DFT results

ordered Cd$_{0.25}$Zn$_{0.75}$Te (P$\bar{4}$m2, tetragonal)
functional: r2SCAN meta-GGA
mean atomic volume: 30.1 A^3/atom

K$_2$MnBr$_6$ (I4/m, tetragonal)
functional: r2SCAN meta-GGA
mean atomic volume: 30.3 A^3/atom

ScInS$_3$ (Fddd, orthorhombic), without spin polarization
functional: r2SCAN meta-GGA
mean atomic volume: 22.2 A^3/atom

AcBiFe$_2$O$_6$ (Imm2, orthorhombic)
functional: r²SCAN+U
mean atomic volume: 12.8 A^3/atom

OsSbP (P2$_1$/c, monoclinic)
functional: r2SCAN meta-GGA
mean atomic volume: 18.0 A^3/atom

HgCr2Se4 (Fd-3m)
functional: HSE06 hybrid DFT
mean atomic volume: 22.6 A^3/atom

LiSn$_2$Te$_3$ (C2/c, monoclinic)
functional: r2SCAN meta-GGA
mean atomic volume: 29.4 A^3/atom

Li2B4O7 (C2)
functional: r2SCAN meta-GGA
mean atomic volume: 7.2 A^3/atom
experiment: Li2B4O7 (I41cd): volume 8.89 Å³/atom (diffraction)

quadruple perovskite YCu3Fe4O12 (Im-3)
functional: r2SCAN meta-GGA
mean atomic volume: 9.7 A^3/atom
experiment: volume 9.76 Å³/atom (300 K, diffraction)

KCrCl$_3$ (C2/c, monoclinic)
functional: r²SCAN+U+rVV10
mean atomic volume: 25.1 A^3/atom

LiCrO$_4$ (Cmcm, orthorhombic)
functional: r2SCAN meta-GGA
mean atomic volume: 12.6 A^3/atom

double perovskite LiLa$_2$RuO$_6$
functional: GGA-PBEsol
mean atomic volume: 12.1 A^3/atom
experiment: volume 12.20 Å³/atom (diffraction)